First-principles data

Task: estimate the SevenNet-0 (machine-learned potential) result for Na2InBi (Cmcm, orthorhombic).
Answer: GH 6.30 GPa, Young's modulus (Voigt–Reuss–Hill average) 16.83 GPa, Hill-averaged Poisson ratio 0.335, longitudinal sound speed in the polycrystalline material 2.241 km/s, transverse sound velocity vt of the polycrystalline aggregate 1.118 km/s and elastic-constant Debye temperature TD 119.6 K

Task: estimate the PET-OMAD-S (machine-learned potential) result for HfZr4Au (P4/mmm, tetragonal).
Answer: GH 22.20 GPa, Young's modulus (Voigt–Reuss–Hill average) 61.90 GPa, elastic tensor component C11 130.8 GPa, elastic tensor component C12 63.64 GPa, elastic tensor component C13 96.33 GPa and elastic tensor component C33 106.6 GPa

Task: estimate the MACE-MPA-0 (machine-learned potential) result for Ti6C5 (C2/m, monoclinic).
Answer: GH 160.6 GPa, Young's modulus (Voigt–Reuss–Hill average) 389.0 GPa, Hill-averaged Poisson ratio 0.211, longitudinal sound speed in the polycrystalline material 9.659 km/s, transverse sound velocity vt of the polycrystalline aggregate 5.847 km/s and elastic-constant Debye temperature TD 861.0 K

Task: estimate the LDA result for InGaAl2P2Sb2 (Pm).
Answer: GH 35.00 GPa, Young's modulus (Voigt–Reuss–Hill average) 89.21 GPa, Γ-point frequency of the computational cell's topmost phonon branch 438.5 cm-1, E_mix (ref. GaAlPSb and InAlPSb, both Pmc21) 9.900 meV per atom, Hill-averaged Poisson ratio 0.275 and calculated Vickers hardness (empirical relation) 5.285 GPa

Task: estimate the PET-OMat-S (machine-learned potential) result for IrNiCuAl (F-43m).
Answer: GH 59.15 GPa, Young's modulus (Voigt–Reuss–Hill average) 161.2 GPa, elastic tensor component C11 222.8 GPa, elastic tensor component C12 181.5 GPa, elastic tensor component C44 115.6 GPa and Hill-averaged Poisson ratio 0.362

Task: estimate the PBEsol result for Mo2RhNi (I4/mmm).
Answer: GH 119.5 GPa, Young's modulus (Voigt–Reuss–Hill average) 313.7 GPa, elastic tensor component C11 356.4 GPa, elastic tensor component C12 257.0 GPa, elastic tensor component C13 219.2 GPa and elastic tensor component C33 400.3 GPa

Task: estimate the PBEsol result for BaCu2TiO3Se (P1).
Answer: GH 15.83 GPa, Young's modulus (Voigt–Reuss–Hill average) 43.05 GPa, Hill-averaged Poisson ratio 0.360, longitudinal sound speed in the polycrystalline material 3.629 km/s and transverse sound velocity vt of the polycrystalline aggregate 1.697 km/s

Q: What does Stillinger-Weber (force field) give for Cd3ZnTe4 (R3m, rhombohedral)?
A: The GH is 20.01 GPa, the Young's modulus (Voigt–Reuss–Hill average) is 52.39 GPa, the elastic tensor component C11 is 77.79 GPa, the elastic tensor component C12 is 33.37 GPa, the elastic tensor component C13 is 29.01 GPa and the elastic tensor component C33 is 73.60 GPa.

Task: estimate the PET-OMat-S (machine-learned potential) result for Zr3TiFe2Al6 (R3m, rhombohedral).
Answer: GH 68.97 GPa, Young's modulus (Voigt–Reuss–Hill average) 173.3 GPa, Γ-point frequency of the computational cell's topmost phonon branch 463.3 cm-1, E_mix (ref. Zr2FeAl3 and Ti2FeAl3, both R-3m) 4.616 meV per atom, Hill-averaged Poisson ratio 0.256 and longitudinal sound speed in the polycrystalline material 6.487 km/s

Q: What does MACE-MPA-0 (machine-learned potential) give for Ca8CdPd3 (P422, tetragonal)?
A: The GH is 14.58 GPa, the Young's modulus (Voigt–Reuss–Hill average) is 37.82 GPa, the elastic tensor component C11 is 53.79 GPa, the elastic tensor component C12 is 23.19 GPa, the elastic tensor component C13 is 20.68 GPa and the elastic tensor component C33 is 44.78 GPa.

Q: What does LDA give for MgY2SiO6 (R-3)?
A: The GH is 77.46 GPa, the Young's modulus (Voigt–Reuss–Hill average) is 204.6 GPa, the elastic tensor component C11 is 344.4 GPa, the elastic tensor component C12 is 140.1 GPa, the elastic tensor component C13 is 94.70 GPa and the elastic tensor component C33 is 365.8 GPa.

Task: estimate the PET-OMAD-S (machine-learned potential) result for AuInS2 (R-3m, rhombohedral).
Answer: GH 15.22 GPa, Young's modulus (Voigt–Reuss–Hill average) 42.29 GPa, elastic tensor component C11 71.03 GPa, elastic tensor component C12 35.73 GPa, elastic tensor component C13 52.30 GPa and elastic tensor component C33 241.4 GPa

Q: What does PET-OMAD-S (machine-learned potential) give for PbSn2Se2Te (P3m1, trigonal)?
A: The GH is 23.04 GPa, the Young's modulus (Voigt–Reuss–Hill average) is 59.32 GPa, the elastic tensor component C11 is 77.08 GPa, the elastic tensor component C12 is 24.20 GPa, the elastic tensor component C13 is 38.62 GPa and the elastic tensor component C33 is 61.55 GPa.

Task: estimate the PET-OMat-S (machine-learned potential) result for Sr2CdAu (Amm2, orthorhombic).
Answer: GH 12.05 GPa, Young's modulus (Voigt–Reuss–Hill average) 31.73 GPa, Hill-averaged Poisson ratio 0.317, longitudinal sound speed in the polycrystalline material 2.708 km/s, transverse sound velocity vt of the polycrystalline aggregate 1.402 km/s and elastic-constant Debye temperature TD 145.9 K

Task: estimate the MACE-MPA-0 (machine-learned potential) result for LaPdPt4 (Cmmm, orthorhombic).
Answer: GH 61.28 GPa, Young's modulus (Voigt–Reuss–Hill average) 163.7 GPa, Hill-averaged Poisson ratio 0.335, longitudinal sound speed in the polycrystalline material 4.080 km/s, transverse sound velocity vt of the polycrystalline aggregate 2.032 km/s and elastic-constant Debye temperature TD 253.8 K

Task: estimate the PET-MAD-S 1.6 (machine-learned potential) result for Ti2Ru3RhAl2 (I-4m2, tetragonal).
Answer: GH 107.4 GPa, Young's modulus (Voigt–Reuss–Hill average) 270.6 GPa, elastic tensor component C11 328.5 GPa, elastic tensor component C12 143.5 GPa, elastic tensor component C13 93.68 GPa and elastic tensor component C33 373.2 GPa

Task: estimate the PET-OMat-S (machine-learned potential) result for NiPt5Co2 (I4/mmm).
Answer: GH 90.15 GPa, Young's modulus (Voigt–Reuss–Hill average) 235.7 GPa, Γ-point frequency of the computational cell's topmost phonon branch 222.5 cm-1, E_mix (ref. Ni3Co and Pt3Co, both Pm-3m) -18.52 meV per atom, Hill-averaged Poisson ratio 0.307 and longitudinal sound speed in the polycrystalline material 4.365 km/s

Q: What does PET-OMat-S (machine-learned potential) give for ZnInAlS4 (I-4, tetragonal)?
A: The GH is 22.75 GPa, the Young's modulus (Voigt–Reuss–Hill average) is 56.97 GPa, the elastic tensor component C11 is 56.31 GPa, the elastic tensor component C12 is 25.36 GPa, the elastic tensor component C13 is 31.20 GPa and the elastic tensor component C33 is 57.55 GPa.

Q: What does MACE-MPA-0+D3(BJ) (machine-learned potential) give for HfPt2O6 (P-31m, trigonal)?
A: The GH is 74.12 GPa, the Young's modulus (Voigt–Reuss–Hill average) is 197.9 GPa, the elastic tensor component C11 is 339.1 GPa, the elastic tensor component C12 is 189.5 GPa, the elastic tensor component C13 is 166.0 GPa and the elastic tensor component C33 is 193.4 GPa.

Q: What does PET-OMAD-S (machine-learned potential) give for AlB2-type zirconium diboride?
A: The GH is 201.2 GPa, the Young's modulus (Voigt–Reuss–Hill average) is 463.1 GPa, the elastic tensor component C11 is 512.5 GPa, the elastic tensor component C12 is 48.83 GPa, the elastic tensor component C13 is 129.3 GPa and the elastic tensor component C33 is 356.6 GPa.
Experiment gives it a shear modulus of 231.7 GPa (single crystal, 300 K, rectangular parallelepiped resonance), a Young's modulus of 526 GPa (single crystal, 300 K, rectangular parallelepiped resonance), a C11 of 567.8 GPa (single crystal, 300 K), a C12 of 56.9 GPa (single crystal, 300 K), a C13 of 120.5 GPa (single crystal, 300 K) and a C33 of 436 GPa (hexagonal).

Task: estimate the PET-MAD-S 1.6 (machine-learned potential) result for In4AlP2N3 (Imm2, orthorhombic).
Answer: GH 45.94 GPa, Young's modulus (Voigt–Reuss–Hill average) 120.4 GPa, Γ-point frequency of the computational cell's topmost phonon branch 556.7 cm-1, E_mix (ref. In4AlP5 and In4AlN5, both Imm2) 153.5 meV per atom, Hill-averaged Poisson ratio 0.310 and calculated Vickers hardness (empirical relation) 6.937 GPa

Q: What does SevenNet-0 (machine-learned potential) give for NbTaV (Imma, orthorhombic)?
A: The GH is 32.12 GPa, the Young's modulus (Voigt–Reuss–Hill average) is 90.71 GPa, the Γ-point frequency of the computational cell's topmost phonon branch is 206.2 cm-1, the E_mix (ref. NbV2 and NbTa2, both Fd-3m) is 29.64 meV per atom, the Hill-averaged Poisson ratio is 0.412 and the longitudinal sound speed in the polycrystalline material is 4.520 km/s.

Task: estimate the MACE-MPA-0+D3(BJ) (machine-learned potential) result for gallium niobate (I-4m2, tetragonal).
Answer: GH 46.27 GPa, Young's modulus (Voigt–Reuss–Hill average) 127.3 GPa, elastic tensor component C11 279.2 GPa, elastic tensor component C12 146.5 GPa, elastic tensor component C13 133.3 GPa and elastic tensor component C33 193.4 GPa

Task: estimate the PET-OMAD-S (machine-learned potential) result for KNaIn2I4 (P2/m, monoclinic).
Answer: GH 5.51 GPa, Young's modulus (Voigt–Reuss–Hill average) 14.71 GPa, Hill-averaged Poisson ratio 0.336, longitudinal sound speed in the polycrystalline material 2.289 km/s, transverse sound velocity vt of the polycrystalline aggregate 1.139 km/s and elastic-constant Debye temperature TD 112.1 K

Task: estimate the MACE-MPA-0+D3(BJ) (machine-learned potential) result for Ca2MgTeO6 (C2/m, monoclinic).
Answer: GH 70.87 GPa, Young's modulus (Voigt–Reuss–Hill average) 181.7 GPa, Hill-averaged Poisson ratio 0.282, longitudinal sound speed in the polycrystalline material 7.123 km/s, transverse sound velocity vt of the polycrystalline aggregate 3.926 km/s and elastic-constant Debye temperature TD 571.4 K

Q: What does MACE-MPA-0 (machine-learned potential) give for Ti4CoPd (P4/mmm, tetragonal)?
A: The GH is 46.15 GPa, the Young's modulus (Voigt–Reuss–Hill average) is 126.2 GPa, the elastic tensor component C11 is 242.3 GPa, the elastic tensor component C12 is 106.8 GPa, the elastic tensor component C13 is 140.8 GPa and the elastic tensor component C33 is 172.4 GPa.

Task: estimate the PBEsol result for RbNaTe (P4/nmm, tetragonal).
Answer: GH 9.01 GPa, Young's modulus (Voigt–Reuss–Hill average) 23.00 GPa, elastic tensor component C11 31.75 GPa, elastic tensor component C12 6.33 GPa and elastic tensor component C13 13.12 GPa

Task: estimate the SevenNet-0 (machine-learned potential) result for GeTe3 (P4/mmm, tetragonal).
Answer: GH 15.32 GPa, Young's modulus (Voigt–Reuss–Hill average) 41.47 GPa, elastic tensor component C11 71.84 GPa, elastic tensor component C12 61.76 GPa, elastic tensor component C13 9.63 GPa and elastic tensor component C33 118.2 GPa

Q: What does MACE-MPA-0 (machine-learned potential) give for Ag3Au2Sn (C2, monoclinic)?
A: The GH is 18.09 GPa, the Young's modulus (Voigt–Reuss–Hill average) is 50.47 GPa, the Γ-point frequency of the computational cell's topmost phonon branch is 132.1 cm-1, the E_mix (ref. Au5Sn and Ag5Sn, both R32) is -33.51 meV per atom, the Hill-averaged Poisson ratio is 0.395 and the longitudinal sound speed in the polycrystalline material is 2.920 km/s.

Q: What does PET-MAD-S 1.6 (machine-learned potential) give for Li2MgHgF6 (R3, rhombohedral)?
A: The GH is 27.13 GPa, the Young's modulus (Voigt–Reuss–Hill average) is 70.70 GPa, the elastic tensor component C11 is 111.5 GPa, the elastic tensor component C12 is 49.24 GPa, the elastic tensor component C13 is 36.36 GPa and the elastic tensor component C33 is 81.37 GPa.

Task: estimate the SevenNet-l3i5 (machine-learned potential) result for Pb4CoCuAg2N2 (I4/mmm, tetragonal).
Answer: GH 11.17 GPa, Young's modulus (Voigt–Reuss–Hill average) 31.62 GPa, elastic tensor component C11 61.71 GPa, elastic tensor component C12 54.20 GPa, elastic tensor component C13 38.25 GPa and elastic tensor component C33 223.1 GPa

Q: What does PBEsol give for Ga4AsSb3 (P-4m2, tetragonal)?
A: The GH is 30.69 GPa, the Young's modulus (Voigt–Reuss–Hill average) is 77.39 GPa, the elastic tensor component C11 is 97.74 GPa, the elastic tensor component C12 is 25.73 GPa, the elastic tensor component C13 is 39.10 GPa and the elastic tensor component C33 is 82.38 GPa.